According to PBEsol, TaNb₂Si₂ (space group P4/mbm) has an elastic constant C33 of 316.4 GPa, an elastic constant C44 of 141.9 GPa, a Poisson's ratio (Hill average) of 0.254, a longitudinal speed of sound in a polycrystal of 6.467 km/s, a transverse speed of sound in a polycrystal of 3.712 km/s and an elastic Debye temperature of 492.0 K.
At the PBEsol level, CaMnCoP₂ (space group I-4m2) shows an elastic constant C33 of 105.5 GPa, an elastic constant C44 of 94.35 GPa, a Poisson's ratio (Hill average) of 0.170, a longitudinal speed of sound in a polycrystal of 6.647 km/s, a transverse speed of sound in a polycrystal of 4.192 km/s and an elastic Debye temperature of 569.8 K.
At the PBEsol level, SrPtSn₂Si (space group I4mm) shows an elastic constant C33 of 123.6 GPa, an elastic constant C44 of 38.97 GPa, a Poisson's ratio (Hill average) of 0.311, a longitudinal speed of sound in a polycrystal of 3.974 km/s, a transverse speed of sound in a polycrystal of 2.080 km/s and an elastic Debye temperature of 243.8 K.
According to HSE06, Zr₂NiAs₄ (space group P-4m2) has an elastic constant C33 of 178.3 GPa, an elastic constant C44 of 76.56 GPa, a Poisson's ratio (Hill average) of 0.289, a longitudinal speed of sound in a polycrystal of 5.532 km/s, a transverse speed of sound in a polycrystal of 3.014 km/s and an elastic Debye temperature of 384.3 K.
At the PBEsol level, YCuIn₃ (space group I4mm) shows an elastic constant C33 of 119.4 GPa, an elastic constant C44 of 34.81 GPa, a Drude plasma energy (mean over directions) of 4.034 eV, a Drude plasma energy (in the basal plane) of 4.526 eV, a Drude plasma energy (along c) of 2.803 eV and a resistivity times mean free path, ρλ (mean over directions) of 26.33 10⁻¹⁶ Ω m².
At the LDA level, CaZrP2O8 (space group P-3m1) shows an elastic constant C33 of 137.0 GPa, an elastic constant C44 of 55.04 GPa, a Poisson's ratio (Hill average) of 0.290, a longitudinal speed of sound in a polycrystal of 6.829 km/s, a transverse speed of sound in a polycrystal of 3.712 km/s and an elastic Debye temperature of 529.3 K.
At the PBEsol level, SrPtCu4 (space group P-6m2) shows an elastic constant C33 of 221.0 GPa, an elastic constant C44 of 52.51 GPa, a Drude plasma energy (mean over directions) of 4.279 eV, a Drude plasma energy (in the basal plane) of 4.184 eV, a Drude plasma energy (along c) of 4.463 eV and a resistivity times mean free path, ρλ (mean over directions) of 19.14 10⁻¹⁶ Ω m².
At the PBEsol level, Ta8NiSi3 (space group P422) shows an elastic constant C33 of 395.7 GPa, an elastic constant C44 of 147.5 GPa, a Poisson's ratio (Hill average) of 0.257, a longitudinal speed of sound in a polycrystal of 5.375 km/s, a transverse speed of sound in a polycrystal of 3.072 km/s and an elastic Debye temperature of 406.1 K.
According to PBEsol, ZrCuIn (space group P6₃mc) has an elastic constant C33 of 158.2 GPa, an elastic constant C44 of 81.18 GPa, a Poisson's ratio (Hill average) of 0.261, a longitudinal speed of sound in a polycrystal of 4.977 km/s, a transverse speed of sound in a polycrystal of 2.833 km/s and an elastic Debye temperature of 354.6 K.
At the PBEsol level, KNaZn2P2 (space group P4mm) shows an elastic constant C33 of 32.38 GPa, an elastic constant C44 of 17.05 GPa, a Poisson's ratio (Hill average) of 0.232, a longitudinal speed of sound in a polycrystal of 4.224 km/s, a transverse speed of sound in a polycrystal of 2.495 km/s and an elastic Debye temperature of 300.2 K.
At the PBEsol level, Hg₄SnSe₅ (space group I4/mmm) shows an elastic constant C33 of 101.2 GPa, an elastic constant C44 of 19.72 GPa, a Poisson's ratio (Hill average) of 0.343, a longitudinal speed of sound in a polycrystal of 3.276 km/s, a transverse speed of sound in a polycrystal of 1.600 km/s and an elastic Debye temperature of 187.3 K.
At the HSE06 level, CaPtSn₂Si (space group I4mm) shows an elastic constant C33 of 127.1 GPa, an elastic constant C44 of 34.18 GPa, a Poisson's ratio (Hill average) of 0.330, a longitudinal speed of sound in a polycrystal of 4.106 km/s, a transverse speed of sound in a polycrystal of 2.069 km/s and an elastic Debye temperature of 244.6 K.
At the PBEsol level, Zn2CdHgSe4 (space group I-42m) shows an elastic constant C33 of 76.54 GPa, an elastic constant C44 of 28.85 GPa, a highest zone-centre vibration of the computed cell of 204.9 cm⁻¹, a Poisson's ratio (Hill average) of 0.342, a longitudinal speed of sound in a polycrystal of 3.691 km/s and a transverse speed of sound in a polycrystal of 1.809 km/s.
According to PBEsol, ScHfAu₄ (space group P4/mmm) has an elastic constant C33 of 303.8 GPa, an elastic constant C44 of 73.24 GPa, a Drude plasma energy (mean over directions) of 3.486 eV, a Drude plasma energy (in the basal plane) of 4.160 eV, a Drude plasma energy (along c) of 1.365 eV and a resistivity times mean free path, ρλ (mean over directions) of 24.85 10⁻¹⁶ Ω m².
When MgSiN2 (Pna21) is measured, the Poisson's ratio is 0.246 (powder), the longitudinal speed of sound is 10.33 km/s (polycrystal), the transverse speed of sound is 5.99 km/s (polycrystal) and the Debye temperature is 900 K (polycrystal, from elastic constants). At the PBEsol level, MgSiN₂ (magnesium silicon nitride) (space group P3m1) shows an elastic constant C33 of 323.9 GPa, an elastic constant C44 of 58.00 GPa, a Poisson's ratio (Hill average) of 0.279, a longitudinal speed of sound in a polycrystal of 9.351 km/s, a transverse speed of sound in a polycrystal of 5.181 km/s and an elastic Debye temperature of 775.7 K.
According to PBEsol, K₂SCl₄ (space group I4/mmm) has an elastic constant C33 of 23.63 GPa, an elastic constant C44 of 6.47 GPa, a Poisson's ratio (Hill average) of 0.259, a longitudinal speed of sound in a polycrystal of 3.333 km/s, a transverse speed of sound in a polycrystal of 1.902 km/s and an elastic Debye temperature of 205.5 K.
At the PBEsol level, WPd₃ (space group P6₃/mmc) shows an elastic constant C33 of 446.4 GPa, an elastic constant C44 of 78.14 GPa, a Poisson's ratio (Hill average) of 0.326, a longitudinal speed of sound in a polycrystal of 5.188 km/s, a transverse speed of sound in a polycrystal of 2.637 km/s and an elastic Debye temperature of 359.9 K.
According to HSE06, Cs2CoS2F (space group P-3m1) has an elastic constant C33 of 105.1 GPa, an elastic constant C44 of 27.88 GPa, a Poisson's ratio (Hill average) of 0.243, a longitudinal speed of sound in a polycrystal of 4.336 km/s, a transverse speed of sound in a polycrystal of 2.526 km/s and an elastic Debye temperature of 297.2 K.
According to PBEsol, SrRh₂P₂ (space group I4/mmm) has an elastic constant C33 of 98.27 GPa, an elastic constant C44 of 26.77 GPa, a Poisson's ratio (Hill average) of 0.303, a longitudinal speed of sound in a polycrystal of 4.821 km/s, a transverse speed of sound in a polycrystal of 2.563 km/s and an elastic Debye temperature of 326.3 K.
According to PBEsol, TiPtZn (space group P4mm) has an elastic constant C33 of 216.4 GPa, an elastic constant C44 of 104.5 GPa, a Drude plasma energy (mean over directions) of 4.433 eV, a Drude plasma energy (in the basal plane) of 4.766 eV, a Drude plasma energy (along c) of 3.675 eV and a resistivity times mean free path, ρλ (mean over directions) of 9.917 10⁻¹⁶ Ω m².
According to PBEsol, IrRu₃ (space group P6₃/mmc) has an elastic constant C33 of 744.4 GPa, an elastic constant C44 of 187.3 GPa, a highest zone-centre vibration of the computed cell of 258.1 cm⁻¹, an energy of mixing from Ru and Ir in the P63/mmc structure of -77.53 meV/atom, a Poisson's ratio (Hill average) of 0.253 and a longitudinal speed of sound in a polycrystal of 6.532 km/s.
At the HSE06 level, YCuIn (space group P6₃/mmc) shows an elastic constant C33 of 90.82 GPa, an elastic constant C44 of 46.66 GPa, a Poisson's ratio (Hill average) of 0.246, a longitudinal speed of sound in a polycrystal of 4.378 km/s, a transverse speed of sound in a polycrystal of 2.542 km/s and an elastic Debye temperature of 300.1 K.
Experimentally, Zr5Pt3 (P63/mcm) has a Debye temperature of 190 K (from the heat capacity, on a polycrystal). According to PBEsol, Zr₅Pt₃ (space group P-4m2) has an elastic constant C33 of 327.0 GPa, an elastic constant C44 of 48.02 GPa, a Poisson's ratio (Hill average) of 0.331, a longitudinal speed of sound in a polycrystal of 4.599 km/s, a transverse speed of sound in a polycrystal of 2.314 km/s and an elastic Debye temperature of 291.7 K.
According to PBEsol, In4P2NSb (space group P3m1) has an elastic constant C33 of 123.9 GPa, an elastic constant C44 of 20.84 GPa, a Poisson's ratio (Hill average) of 0.343, a Vickers hardness (empirical estimate) of 3.386 GPa, a longitudinal speed of sound in a polycrystal of 4.119 km/s and a transverse speed of sound in a polycrystal of 2.016 km/s.
According to HSE06, Pb2CaAsBr2Cl (space group P4/mmm) has an elastic constant C33 of 80.54 GPa, an elastic constant C44 of 11.67 GPa, a Poisson's ratio (Hill average) of 0.291, a longitudinal speed of sound in a polycrystal of 3.333 km/s, a transverse speed of sound in a polycrystal of 1.809 km/s and an elastic Debye temperature of 189.6 K.
According to PBEsol, MgVGe (space group P4/nmm) has an elastic constant C33 of 202.4 GPa, an elastic constant C44 of 54.74 GPa, a Drude plasma energy (mean over directions) of 3.133 eV, a Drude plasma energy (in the basal plane) of 3.758 eV, a Drude plasma energy (along c) of 1.101 eV and a resistivity times mean free path, ρλ (mean over directions) of 19.01 10⁻¹⁶ Ω m².
According to PBEsol, BaPd₅ (space group P6/mmm) has an elastic constant C33 of 226.8 GPa, an elastic constant C44 of 59.48 GPa, a Poisson's ratio (Hill average) of 0.322, a longitudinal speed of sound in a polycrystal of 4.357 km/s, a transverse speed of sound in a polycrystal of 2.231 km/s and an elastic Debye temperature of 280.4 K.
According to PBEsol, Ca2OTe (space group P4/nmm) has an elastic constant C33 of 105.4 GPa, an elastic constant C44 of 20.03 GPa and a Poisson's ratio (Hill average) of 0.339.
At the PBEsol level, MoCu₃Zn₂ (space group P4/mmm) shows an elastic constant C33 of 196.3 GPa, an elastic constant C44 of 101.1 GPa, a Drude plasma energy (mean over directions) of 6.913 eV, a Drude plasma energy (in the basal plane) of 7.619 eV, a Drude plasma energy (along c) of 5.221 eV and a resistivity times mean free path, ρλ (mean over directions) of 7.945 10⁻¹⁶ Ω m².
At the PBEsol level, Zr₃Ni₂Ga (space group P4/mmm) shows an elastic constant C33 of 186.7 GPa, an elastic constant C44 of 44.45 GPa, a Drude plasma energy (mean over directions) of 3.830 eV, a Drude plasma energy (in the basal plane) of 4.112 eV, a Drude plasma energy (along c) of 3.191 eV and a resistivity times mean free path, ρλ (mean over directions) of 12.65 10⁻¹⁶ Ω m².
According to PBEsol, Ca₂AuSn (space group P4/mmm) has an elastic constant C33 of 79.20 GPa, an elastic constant C44 of 34.62 GPa, a Drude plasma energy (mean over directions) of 5.670 eV, a Drude plasma energy (in the basal plane) of 6.418 eV, a Drude plasma energy (along c) of 3.752 eV and a resistivity times mean free path, ρλ (mean over directions) of 13.87 10⁻¹⁶ Ω m².
According to PBEsol, Sr2PtCu3 (space group R-3m) has an elastic constant C33 of 131.6 GPa, an elastic constant C44 of 35.37 GPa, a Drude plasma energy (mean over directions) of 3.232 eV, a Drude plasma energy (in the basal plane) of 2.978 eV, a Drude plasma energy (along c) of 3.687 eV and a resistivity times mean free path, ρλ (mean over directions) of 20.48 10⁻¹⁶ Ω m².